Sc4InGaN6 (P2/m)
functional: r2SCAN
remark: doubtful
conduction-band effective mass: 0.48 m_0

trigonal Sr<sub>3</sub>Se<sub>2</sub>Te (No. 164)
functional: PBEsol+D3
V/N: 31.1 Å³/atom

tetragonal SnGe<sub>4</sub>C (No. 119)
functional: PBEsol
remark: doubtful: the average over energy may be far from the value at the Fermi level itself, and can even change the other way
density of states N(E) averaged over approximately E<sub>F</sub> ± 0.2 eV: 0.247 states/eV per atom

monoclinic Mg<sub>6</sub>ZnCd<sub>3</sub> (No. 8)
functional: PET-MAD-S 1.6 (machine-learned potential)
remark: doubtful: the cell and its end members may not have kept one structure
enthalpy of mixing ΔH<sub>mix</sub> from the Immm end members Mg<sub>3</sub>Zn<sub>2</sub> and Mg<sub>3</sub>Cd<sub>2</sub>: 7.660 meV atom⁻¹

monoclinic HfTi<sub>3</sub>O<sub>8</sub> (No. 10)
functional: HSE06
computed bandgap energy: 3.56 eV

tetragonal ScHfZn<sub>4</sub> (No. 123)
functional: HSE06
computed bandgap energy: 0.00 eV

Ca2CoPtN2 (Pmmm)
functional: r2SCAN
V/N: 15.6 Å³/atom

tetragonal ZrAg<sub>5</sub> (No. 123)
functional: HSE06
density of states N(E) averaged over approximately E<sub>F</sub> ± 0.4 eV: 0.459 states/eV per atom

orthorhombic Li<sub>2</sub>Ag<sub>2</sub>TiS<sub>4</sub> (No. 21)
functional: PBEsol
lowest ω<sub>opt</sub>(Γ) (< 0 if imaginary): -157.3 cm-1
average high-frequency dielectric constant: 5.376
n<sub>∞</sub> (orientational average): 2.319

Te2Se (R3m), -2.4% biaxial strain in the (0001) plane
functional: GW (G0W0@HSE06)
computed bandgap energy: 0.79 eV

Ti2ZrMo2 (R-3m)
functional: MS0
density of states N(E) averaged over approximately E<sub>F</sub> ± 0.2 eV: 1.172 states/eV per atom

tetragonal Be<sub>2</sub>CuAlS<sub>4</sub> (No. 121)
functional: PBEsol
lowest ω<sub>opt</sub>(Γ) (< 0 if imaginary): 125.7 cm-1
average high-frequency dielectric constant: 6.151
n<sub>∞</sub> (orientational average): 2.480
birefringence (n<sub>e</sub> − n<sub>o</sub>): 0.020

Ag2MgGeSe2Te2 (C2), on the lattice of Ag2CdGeSe2Te2
functional: r2SCAN
remark: without LO-TO splitting
highest phonon wavenumber at q = 0 (without LO–TO splitting): 267 cm-1

trigonal BeCd<sub>2</sub>Te<sub>3</sub> (No. 156)
functional: HSE06
computed bandgap energy: 1.90 eV

hexagonal Ta<sub>4</sub>ZrVN<sub>6</sub> (No. 174), fixed Ta<sub>4</sub>NbVN<sub>6</sub> cell
functional: r2SCAN
electrical resistivity at 300 K: 22.7 μΩ-cm

hexagonal Zr<sub>2</sub>CN (No. 194)
functional: BEEF-vdW
V/N: 13.0 Å³/atom

AgK₄RbSb₂ (R3̄m, rhombohedral)
functional: SevenNet-0+D3(BJ) (machine-learned potential)
Hill shear modulus: 7.41 GPa
isotropic Young's modulus in the Voigt–Reuss–Hill (VRH) scheme: 19.35 GPa
stiffness matrix element C11: 28.78 GPa
stiffness matrix element C12: 12.26 GPa
stiffness matrix element C13: 9.03 GPa
stiffness matrix element C33: 30.60 GPa

tetragonal MnAg<sub>2</sub>AuS<sub>4</sub> (No. 121), +0.5% biaxial strain parallel to (001)
functional: PBEsol+DMFT
largest long-lived d-shell local moment in the paramagnetic state: 2.820 μ_B
maximum equal-time d-shell moment: 3.224 μ_B

hexagonal LaFBr<sub>2</sub> (No. 194)
functional: CAM-B3LYP
computed minimum direct band gap: 8.074 eV

AlB2-type MgB2 (P6/mmm), +1.5% uniaxial strain along [11-20]
functional: PET-OMAD-S (machine-learned potential)
V/N: 9.6 Å³/atom
experimental value: unstrained MgB2 (P6/mmm): volume 9.68 Å³/atom (diffraction)

tetragonal LuTi<sub>2</sub>Co<sub>3</sub> (No. 123)
functional: PBEsol+DMFT
largest long-lived d-shell local moment in the paramagnetic state: 0.412 μ_B
maximum equal-time d-shell moment: 1.617 μ_B
m*/m<sub>band</sub>: 1.627

cubic K<sub>2</sub>TaBiO<sub>6</sub> (No. 225)
functional: DD-RSH-CAM
computed minimum direct band gap: 3.386 eV

trigonal TiSi<sub>2</sub>C<sub>3</sub> (No. 156)
functional: MS0
remark: doubtful
conduction-band effective mass: 0.82 m_0

triclinic NbS<sub>2</sub>IBr (No. 2)
functional: DD-PBE0+SOC
computed bandgap energy: 2.46 eV